{"formula": "YAu2Al", "sg": "Fm-3m, No. 225", "case": "constrained to the YAu2In lattice", "xc": "mBEEF", "calculated band gap [eV]": 0.00}
{"formula": "AgZn2AlSe3S", "sg": "Cm, No. 8", "xc": "r²SCAN", "mean electronic relative permittivity": 6.105, "long-wavelength refractive index (mean over directions)": 2.471}
{"formula": "ZnTe", "sg": "R-3m", "experiment": "ZnTe (F-43m): volume = 28.22 Å³/atom (diffraction)", "xc": "r2SCAN+D4", "volume [Å³/atom]": 28.2}
{"formula": "TiZr5", "sg": "C2/m, No. 12", "xc": "GGA-PBEsol", "bulk modulus [GPa]": 96}
{"formula": "HfTiPtS6", "sg": "P3m1, No. 156", "xc": "r2SCAN+rVV10", "hole mass (harmonic mean over directions) [m_e]": 1.032}
{"formula": "ZrMo2Si6", "sg": "C222", "xc": "r²SCAN", "volume [Å³/atom]": 14.3}
{"formula": "FrRb2I2Br", "sg": "Cm", "xc": "r²SCAN", "formation energy [eV/atom]": -1.91}
{"formula": "Sc2HfN3", "sg": "I4/mmm", "xc": "r²SCAN", "remark": "without LO-TO splitting", "highest zone-center phonon [cm-1]": 591}